- SnGe3S4 (space group Pm), +2.4% biaxial strain in the (001) plane: DFT (LDA) calculated bandgap 1.1 eV [measured: Ge0.75Sn0.25S (Pnma): band gap = 1.4 eV (nanostructure, diffuse reflectance)]
- Y2AgGa (space group P4/mmm), with the lattice vectors of Y2CuGa: DFT-r2SCAN average distance from each atom to its closest neighbor 3.043 Å, average Ag-site bond length (8 nearest neighbors) 3.070 Å